rock-salt LaTe (space group Fm-3m) / AM05 / C33 156 GPa / C44 8.0 GPa / C66 8.0 GPa
Li3N (space group P6/mmm), at the r²SCAN equilibrium geometry / diffusion Monte Carlo / crystal cohesive energy 2.86 eV/atom
chalcopyrite CuGaS2 (space group I-42d) / optB86b-vdW, under hydrostatic pressure / K0 81 GPa; vs experimental value: bulk modulus = 97 GPa (chalcopyrite)
danburite (CaSi2B2O8) / PBE0 / cell volume per atom 10.5 A^3/atom; vs experimental value: volume = 10.45 Å³/atom (298 K, diffraction)
P-phase NbNaO3 / r2SCAN0 / calculated lowest direct bandgap 5.03 eV; vs experimental value: smallest direct gap = 4.45 eV (295 K, spectroscopic ellipsometry)
Re3B (space group Cmcm) / r2SCAN+rVV10 / E_f -0.23 eV/atom
CaGa2O4 (space group Pna21) / BLYP / static dielectric constant 11.8; vs experimental value: CaGa2O4 (phase not stated): static permittivity = 10.6 (ceramic, at microwave frequency, sintered at 1275 C)
rock-salt KCl (space group Fm-3m) / PBE0 / K0 17 GPa; vs experimental value: bulk modulus = 18.4 GPa
CuSiO3·H2O dioptase / optB86b-vdW / cell volume per atom 10.1 A^3/atom; vs experimental value: volume = 9.34 Å³/atom (diffraction)
PdI2O6 (space group Pbca) / vdW-DF-cx / cell volume per atom 14.2 A^3/atom; vs experimental value: volume = 14.76 Å³/atom (293 K, diffraction)
Mo10Ag6O33 (space group P-1) / PBE+U (remark: it relaxed far from the starting structure) / static dielectric constant 17.1; vs experimental value: static permittivity = 14 (ceramic, microwave frequency, sintered at 500 °C)
green phase CuTm2BaO5 / HSE06+D3 / E_f -3.01 eV/atom
Sr2CaWO6 (space group P21/c) / HSE06 / calculated band gap 4.69 eV; vs experimental value: band gap = 3.51 eV (double perovskite, powder, optical gap quoted from earlier work)
WNa3O4Cl (space group P4/nmm) / r2SCAN+rVV10 / crystal cohesive energy 5.02 eV/atom
CsCl-type TlBr / HSE06+D3 / length of lattice vector a 3.929 Å; vs experimental value: a = 3.97 Å (cubic)
B2 MgY / rev-vdW-DF2 / K0 41 GPa; vs experimental value: bulk modulus = 42 GPa (Voigt average from measured stiffnesses)
orthorhombic BaBr2 (space group Pnma) / SCAN / length of lattice vector a 8.291 Å / cell length b 4.977 Å / lattice constant c 9.966 Å; vs experimental value: a = 8.276, b = 4.956, c = 9.919 Å (diffraction, on the paper's own axes)
rock-salt NbC / optB86b-vdW / C33 691 GPa / C44 171 GPa / C66 171 GPa; vs experimental value: C44 = 150 GPa (rock salt, single crystal)
AuRbCl4 (space group C2/c), using the r2SCAN-rVV10 relaxed structure / r2SCAN+DMFT at 600 K, paramagnetic / calculated band gap 2.80 eV; vs experimental value: optical gap = 2.37 eV (layered ABX4 type, monoclinic, powder absorption spectroscopy)
3R-ZrCl2 (space group R3m) / vdW-DF-cx / length of lattice vector a 3.365 Å / lattice constant c 19.518 Å; vs experimental value: a = 3.38 Å (3-layer polytype)
spinel ZnGa2O4 (space group Fd-3m) / PET-OMAD, harmonic, on a structure that the potential relaxed and DFT didn't (remark: without LO-TO splitting) / top zone-centre optical mode 677 1/cm; vs experimental value: highest zone-centre phonon = 706 cm⁻¹ (powder, Raman)
D023 Al3Hf (space group I4/mmm) / r2SCAN / length of lattice vector a 3.974 Å / lattice constant c 17.070 Å; vs experimental value: a = 3.988, c = 17.157 Å (diffraction)
chalcostibite CuSbS2 (space group Pnma) / optB88-vdW / length of lattice vector a 6.138 Å / cell length b 3.833 Å / lattice constant c 14.550 Å; vs experimental value: a = 6.021, b = 3.802, c = 14.501 Å (orthorhombic chalcostibite, powder XRD, on the paper's own axes)
alpha-BeCl2 (space group Ibam) / PBE+D3 / cell volume per atom 22.2 A^3/atom; vs experimental value: volume = 22.58 Å³/atom (diffraction)
1T-HfTe2 / rev-vdW-DF2 / E_f -0.81 eV/atom
CaTe2O5 (space group P2_1/c) / PBE / static dielectric constant 13.5; vs experimental value: CaTe2O5 (phase not stated): static permittivity = 19.3 (ceramic, at 10 GHz)
HgTlCl3 (space group Pnma) / RPBE (remark: it relaxed far from the starting structure) / cell volume per atom 43.6 A^3/atom
TbIG (Fe5Tb3O12) / PBE+D3 / modulus of elasticity in shear (isotropic) 68.0 GPa / E (polycrystalline average) 178 GPa / polycrystalline Poisson's ratio ν 0.308 / C11 246 GPa / C12 108 GPa / C13 108 GPa
cubic TlI / vdW-DF-cx / length of lattice vector a 4.155 Å; vs experimental value: a = 4.2 Å (cP2)
sillenite TiBi12O20, at the r²SCAN equilibrium geometry / an optimally tuned hybrid with spin-orbit coupling / calculated band gap 3.40 eV; vs experimental value: band gap = 3.1 eV (sillenite, single crystal)
scheelite-type ZrGeO4 / RPBE / cell volume per atom 11.0 A^3/atom; vs experimental value: volume = 10.41 Å³/atom (diffraction)
Ru2Ge3 (space group P-4c2) / HSE06 / lattice constant c 9.237 Å; vs experimental value: a = 5.67, c = 9.184 Å (diffraction)